{"compound": "Mg4Rh3Zn", "space_group": "I4/mmm, no. 139", "method": "r²SCAN", "density [g/cm³]": 6.48, "energy above competing phases [meV/atom]": 15, "cohesive energy [eV/atom]": 3.53, "states at Fermi level [per eV per atom]": 0.26}
{"compound": "Ba2Mn2As2O", "space_group": "C2/m, no. 12", "method": "r²SCAN", "volume [Å³ per atom]": 23}
{"compound": "RuIr4 (301) surface", "space_group": "I4/m, no. 87", "system": "sites: 1", "method": "RPA, on RPBE's structures", "adsorption energy of H in the RPA [eV]": -0.73}
{"compound": "BaSr3Ti4O12", "space_group": "Pmm2", "method": "HSE", "formation energy [eV per atom]": -3.3}
{"compound": "HfTi5C5", "space_group": "C2/m", "system": "dilute Sb solute", "method": "r²SCAN", "heat of solution of Sb [eV]": 3.75, "heat of solution of Sb at saturation [eV]": 4.61, "change of volume by one atom of Sb [Å³]": 4.6}
{"compound": "NiSi64", "space_group": "P-43m, no. 215", "system": "without spin polarization", "method": "r2SCAN+rVV10", "density [g/cm³]": 2.40, "cohesive energy [eV/atom]": 4.80}
{"compound": "ScSbSe3", "space_group": "R3m, no. 160", "method": "HSE", "theoretical least direct gap [eV]": 1.27, "theoretical band gap with spin-orbit coupling [eV]": 1.02}
{"compound": "Sr2Ag2Sn", "space_group": "C2/c, no. 15", "system": "neutral Sr vacancy defect", "method": "r²SCAN", "change of the net moment by a vacancy [μB]": 0.00}
{"compound": "InSiS3", "space_group": "R-3, no. 148", "method": "r2SCAN+rVV10", "mean surface energy of the equilibrium shape [J/m²]": 0.31, "share of the equilibrium shape on its main form of face [%]": 61, "flatness of the equilibrium shape": 3.94, "elongation of the equilibrium shape": 1, "sphericity of the equilibrium shape": 0.70, "formation energy of a 5 nm particle [eV per atom]": -0.667}
{"compound": "SrNdCoO4", "space_group": "I4mm, no. 107", "method": "r2SCAN+U", "volume [Å³ per atom]": 12}
{"compound": "Ag2(ClO4)(SCN)", "space_group": "C2/c, no. 15", "method": "HSE", "theoretical least direct gap [eV]": 4.04, "theoretical band gap with spin-orbit coupling [eV]": 4.01, "density [g/cm³]": 3.77, "energy above competing phases [meV/atom]": 957}
{"compound": "germanium disulfide (GeS2)", "space_group": "P21/c, no. 14", "method": "rev-vdW-DF2", "density [g/cm³]": 3.12, "energy above competing phases [meV/atom]": 12, "measured": "GeS2 (phase not stated): density 3.01 g/cm³"}
{"compound": "BaCu2Se2", "space_group": "I4/mmm, no. 139", "method": "HSE", "theoretical band gap [eV]": 1.2, "measured": "BaCu2Se2 (Pnma): band gap 1.63 eV (diffuse reflectance)"}
{"compound": "RbGeIO6", "space_group": "P312, no. 149", "method": "r²SCAN", "shear modulus [GPa]": 31, "Young's modulus [GPa]": 80}
{"compound": "3R-TaS2", "space_group": "R3m", "method": "vdW-DF3-opt2", "volume [Å³ per atom]": 19, "measured": "TaS2 (Fmm2): volume 35.06 Å³/atom (diffraction)"}
{"compound": "CsAuSnS3", "space_group": "C2/m", "method": "r2SCAN+rVV10", "volume [Å³ per atom]": 30}
{"compound": "lanthanum calcium oxyborate (Ca4LaO(BO3)3)", "space_group": "Cm, no. 8", "method": "r²SCAN", "bulk modulus [GPa]": 103}
{"compound": "Ti3Pb", "space_group": "P63/mmc, no. 194", "method": "r²SCAN", "elongation of the equilibrium shape": 1.18, "flatness of the equilibrium shape": 1, "share of the equilibrium shape on its main form of face [%]": 46.8, "mean surface energy of the equilibrium shape [J/m²]": 1.35, "formation energy of a 5 nm particle [eV per atom]": 0.067, "sphericity of the equilibrium shape": 0.94}
{"compound": "Ba2Au2In", "space_group": "C2/c, no. 15", "method": "r²SCAN", "theoretical band gap [eV]": 0.0}
{"compound": "Al2CTe", "space_group": "I-42d, no. 122", "system": "interstitial Cu atom", "method": "the study of a defect (r2SCAN, against HSE06's band edges)", "defect's formation energy in mid-gap, under the growth that favours it [eV]": 1.28, "interstitial's formation energy in mid-gap, from its element [eV]": 1.12}
{"compound": "Ho2NiAs2", "space_group": "P63/mmc, no. 194", "method": "r²SCAN", "volume [Å³ per atom]": 20}
{"compound": "Hg4In5Se", "space_group": "R-3m", "system": "(10-1) surface", "method": "r2SCAN+rVV10", "surface energy [J/m²]": 0.5}
{"compound": "FeSiB", "space_group": "Pnnm, no. 58", "method": "r²SCAN", "bulk modulus [GPa]": 152}
{"compound": "Fe5Ni (110) surface", "space_group": "Cmmm, no. 65", "method": "r2SCAN+rVV10", "work function [eV]": 3.9}
{"compound": "NaGeSbO5", "space_group": "C2/c, no. 15", "method": "HSE", "theoretical least direct gap [eV]": 4.18, "theoretical band gap with spin-orbit coupling [eV]": 4.19}
{"compound": "Pb15ZnTe16", "space_group": "R3m", "method": "HSEsol", "theoretical band gap [eV]": 1.0}
{"compound": "open-framework Si (Si24)", "space_group": "Cmcm", "method": "r²SCAN", "density [g/cm³]": 2.15, "energy above competing phases [meV/atom]": 111, "cohesive energy [eV/atom]": 4.56, "measured": "density 2.163 g/cm³ (Si24); Si (Fd-3m): cohesive energy 4.63 eV per atom (0 K)"}
{"compound": "Li4Cu3Mn3Sb2O16", "space_group": "Cm, no. 8", "method": "r²SCAN", "theoretical least direct gap [eV]": 0.17}
{"compound": "ZrTaS4 (001) surface", "space_group": "P2/m, no. 10", "method": "r2SCAN+rVV10", "work function [eV]": 5.3}
{"compound": "ordered Hf1.5Zr0.5Tc", "space_group": "P4/mmm, no. 123", "method": "r²SCAN", "formation energy [eV per atom]": -0.4}
{"compound": "Ag2Se", "space_group": "P212121", "system": "(111) surface", "method": "r2SCAN+rVV10", "remark": "perhaps lowered by a distortion", "surface energy [J/m²]": 0.6}
{"compound": "Mg2Zn2Te3Se", "space_group": "C2", "method": "r2SCAN+rVV10", "bulk modulus [GPa]": 48}